DFT results

At the r²SCAN+D3(BJ) level, AgNaO4PTl in I-4, No. 82 shows a directional harmonic mean hole mass ⟨1/m_h*⟩⁻¹ of 2.114 mₑ.

At the HSE06 level, Co8Li3ZnGe4 in I4/mmm shows a calculated E_g of 0.00 eV.

At the MACE-MPA-0 (machine-learned potential) level, B8 aluminium arsenide (+2% uniaxial strain along [0001]) shows a volume per atom of 18.7 Å^3/atom. In experiments on unstrained AlAs (F-43m), the volume is 22.67 Å³/atom (diffraction).

According to mBEEF, Cd3HgSe4 in Amm2 has a volume per atom of 29.4 Å^3/atom.

According to GGA-PBEsol, Ca2Cu3O6Ru in C2/m, No. 12 has a net magnetic moment μ of 0.22 μ_B/atom.

According to MVS, Cr2MoZn12 in I4/m (on the lattice of Cr2MoAu12) (remark: doubtful: the average over energy may be far from the value at the Fermi level itself, and can even change the other way) has a mean density of states in a window of roughly ±0.4 eV centred on E_F of 0.467 states/eV per atom.

According to HSE06, Sc4SbTe3 in P2/c has a calculated E_g of 0.00 eV.

At the r²SCAN level, Ir5Mn2RhZr8 in Cm, No. 8 (remark: doubtful) shows a formation energy of -0.72 eV atom⁻¹.

According to r²SCAN+rVV10, HfSe6V2 in C2/m, No. 12 has a formation energy of -1.05 eV atom⁻¹.

At the rVV10 level, C2H8MgN2O4Se2 in P2_1/c, No. 14 (at 8 GPa) shows a calculated minimum direct band gap of 3.187 eV.

At the PET-OMat-S (machine-learned potential) level, Ca5Ga2P4 in Cmce shows a wavenumber of the lowest-lying optical phonon at the Brillouin zone centre (negative if imaginary) of -25.46 cm⁻¹.

According to HSE06, BiF9V2 in P321, No. 150 has a net magnetic moment μ of 0.33 μ_B/atom.

According to GGA-PBEsol, ClInSc2Se4 in C2/m, No. 12 has a density ρ of 5.406 g/cm^3, an average nearest-neighbor distance ⟨d_NN⟩ of 2.729 Å, a unit-cell edge length a of 12.61 Å, a b-axis lattice constant of 3.767 Å, a lattice parameter c of 7.814 Å and a β (conventional cell) of 113.0 °.

At the HSE06 level, chalcopyrite magnesium germanium diphosphide (+3% biaxial strain in the (001) plane, other dimensions held) shows an energy at which optical absorption first reaches 10 per micrometre of 2.841 eV, a 589 nm reflectivity of 26.95 %, an index of refraction at 589 nm of 3.159, a k at 589 nm of 0.002, an index of refraction at 193 nm of 2.027 and a k at 193 nm of 2.514.

According to GGA-PBEsol, AuBa2NiSb2 in P-6m2, No. 187 has a wavenumber of the lowest-lying optical phonon at the Brillouin zone centre (negative if imaginary) of 32.47 cm⁻¹.

At the rSCAN level, ordered In0.75Ga0.25S in Cm, No. 8 (-1% biaxial strain in the (100) plane) shows a calculated E_g of 1.44 eV.

At the rMGGAC level, BrCl2Rb in R-3m, No. 166 (+1% biaxial strain in the (0001) plane) (remark: doubtful) shows a directional harmonic mean hole mass ⟨1/m_h*⟩⁻¹ of 2.682 mₑ.

At the HSE06+D3 level, krypton (Kr) in Fm-3m, No. 225 (at 4.5 GPa) shows a unit-cell edge length a of 5.084 Å, a density ρ of 4.236 g/cm^3, an average nearest-neighbor distance ⟨d_NN⟩ of 3.595 Å and an avg. NN distance at the Kr site (12 neighbors) of 3.595 Å. In the lab, Kr (solid, Fm-3m) at ambient pressure shows a density of 3000 kg/m³ (solid at low temperature).

At the HSE06 level, As3HfNi4PTiZr in Pm, No. 6 shows a calculated E_g of 0.00 eV.

According to GGA-PBEsol, CdO6TiW in P-31c, No. 163 (remark: without LO-TO splitting) has an ω_max(Γ) of 783 cm⁻¹.

According to TM, As2SSe2 in R-3m, No. 166 (+2.4% uniaxial strain along [11-20]) has an electron effective mass of 0.15 mₑ.

According to MACE-MPA-0 (machine-learned potential), Ni4In3Sn3Sb2 in R3m has a wavenumber of the lowest-lying optical phonon at the Brillouin zone centre (negative if imaginary) of 42.39 cm⁻¹.

At the GGA-PBEsol level, B2Ir3 in Imma, No. 74 (-1% uniaxial strain along [001]) shows a mean density of states in a window of roughly ±0.2 eV centred on E_F of 0.360 states/eV per atom, a strain energy of 1.753 meV atom⁻¹ and a uniaxial tensile stress (negative in compression) of -4.610 GPa.

At the B1WC level, AgBC4N4 in P-43m (at 1.5 GPa) shows a volume per atom of 18.0 Å^3/atom.